Calculated properties

- H2 P2 Pt1 [P21/c]: r2SCAN, of the electrons alone, at long wavelengths birefringence 0.230, refr. index 3.092
- Ca2 Mg17 [R-3m], wavelength: 350, thickness: 10: DFT-PBEsol lowest plasma energy Ep over electric-field directions 4.24 eV, ωp,mid/ωp,max (principal values) 0.92, reflectance R at λ = 350 nm 83 %, quasi-static Q_LSPR (−ε1/ε2) at 350 nm 3.36, CIELAB lightness 94, a* 0.00
- In6Te2Se7 [P31m]: DFT-PBE smallest principal value of the conduction-band effective mass tensor 0.10 m_0, heaviest principal electron mass 0.17 m_0, electron density-of-states effective mass 0.11 m_0, vertical energy gap from the conduction band edge to the next band up 1.66 eV, minimum interband spacing to the next-higher band over near-edge electron states 1.56 eV, hole effective mass in the lightest direction 1.14 m_0
- Cl2 F2 Nb1 [Immm]: r2SCAN+D4 ΔHf -2.46 eV atom⁻¹
- Cs3 Ga1 O6 W1 [Cmc21]: DFT-r2SCAN V/N 21.7 Å3/atom
- SbTeI [C2/m]: r2SCAN+rVV10 V/N 35.7 Å3/atom [lab value: volume 34.63 Å³/atom (diffraction)]
- hexagonal zinc selenide: G0W0@r2SCAN smallest vertical quasi-particle gap at the G₀W₀ level with an r²SCAN reference 2.77 eV, Eg,dir − Eg (G0W0 on r2SCAN) 0.00 eV [lab value: band gap 2.8 eV (wurtzite, 0 K, direct)]
- AuCu3-type ThSn3 [Pm-3m]: r2SCAN+rVV10 ΔHf -0.47 eV atom⁻¹
- 2H-molybdenum disulphide: r2SCAN+rVV10 lowest optical phonon frequency 31 cm-1, highest optical phonon frequency for q → 0 including the nonanalytic term 474 cm-1
- O7 P4 S1 [Cm]: r2SCAN+rVV10 mass density 2.11 g cm⁻³, energy relative to competing phases 116 meV atom⁻¹, E_coh 4.78 eV atom⁻¹
- Li1 Se2 Sm1 [P3m1], temperature: 300, carriers: holes, doping: 19: phonons at Γ and the response to a field (PBEsol) total (electronic + ionic) dielectric constant passed to AMSET 14.0, effective polar phonon frequency in energy units 29 meV
- RbNa2Sc(BO3)2 [P-3m1]: BEEF-vdW computed band gap 1.76 eV
- Br1 Ge1 I1 [Pnma]: r2SCAN+rVV10 V/N 32.4 Å3/atom
- Ge1 P1 Ta4 [P4/mcc]: DFT-r2SCAN ΔHf -0.52 eV atom⁻¹
- Tl2PbSb [P4/nmm]: PET-OMat, Reuss's bound at 300 K, on a structure that the potential relaxed and DFT didn't Reuss-averaged bulk modulus BR at 300 K (ML potential) 37.8 GPa
- spinel hafnium(IV) nitride, temperature: 300, bands: hse06, carriers: electrons, doping: 19: AMSET (r2SCAN's bands fitted to HSE06's, with spin-orbit coupling) relative contribution of polar optical phonons to electron scattering in the pure crystal at 300 K 98 %, Fröhlich scattering rate for electrons in the pristine material at 300 K 20.4 per ps, electrical conductivity at an electron concentration of 10¹⁹ cm⁻³ and 300 K (AMSET) 489 S/cm, AMSET thermopower at n = 10¹⁹ cm⁻³ and T = 300 K -171 μV/K
- Sb2O2BrCl [Pm]: an independent-particle absorption spectrum (r2SCAN, shifted to HSE06's gap) (remark: by direct transitions alone, 0.14 eV above the indirect gap) photon energy at which the absorption coefficient reaches 1 μm⁻¹ 3.12 eV
- Sr1 Te4 Zn3 [I-42m]: DFT-HSE06 V/N 33.9 Å3/atom
- Ca1 Cd1 Cl1 P1 [P-3m1]: r2SCAN+rVV10 computed Kane parameter Ep for the transition across the lowest direct bandgap 0.00 eV
- pyrite-type rhodium disulfide: DFT-r2SCAN (remark: the magnetic order is undecided) net spin moment 0.00 μB per atom
- Cu1 O5 P1 Th3 [P3m1]: DFT-r2SCAN ΔHf -3.25 eV atom⁻¹
- In2 Zn1 Zr1 [P4/mmm]: DFT-PBEsol resistivity of a square wire of width 8 nm at 300 K 31.3 μΩ cm
- Br6 Hg2 Sn1 [C2/m]: r2SCAN+rVV10 net spin moment 0.00 μB per atom
- Ca1 Ge1 I4 [P21/m]: optB88-vdW V/N 38.3 Å3/atom
- sodium tribromide [R-3m]: DD-r2SCANH with spin-orbit coupling bandgap difference (lowest direct − fundamental, DD-r2SCANH) 0.25 eV
- Ca5 Pb3 [P63/mcm]: DFT-r2SCAN bandwidth of hyperbolic dispersion 0.00 eV, C*ab 4, CIELAB lightness 73, a* -2, CIELAB yellow-blue coordinate b* -3, lowest plasma energy Ep over electric-field directions 1.26 eV
- B2 K3 O6 Sc1 [P-3m1]: DFT-r2SCAN computed lowest direct bandgap 3.38 eV
- Pb1 Te3 Tl4 [I4/mcm]: DFT-r2SCAN ε_inf 19.13
- Si4 Th3 [P-4m2]: PBEsol with the coupling to phonons electronic specific heat coefficient γ 21.30 mJ/(mol K²)
- lanthanum gallate [I4/mcm]: DFT-HSE06 computed lowest direct bandgap 5.05 eV [lab value: LaGaO3 (orthorhombic perovskite, Pnma): band gap 4.4 eV]
- orthorhombic bismuth tantalate: DFT-HSE06 computed lowest direct bandgap 4.50 eV [lab value: BiTaO4 (P-1): band gap 2.77 eV (powder, UV-visible diffuse reflectance)]
- Be1 N2 Zr1 [P3m1]: DFT-r2SCAN V/N 10.6 Å3/atom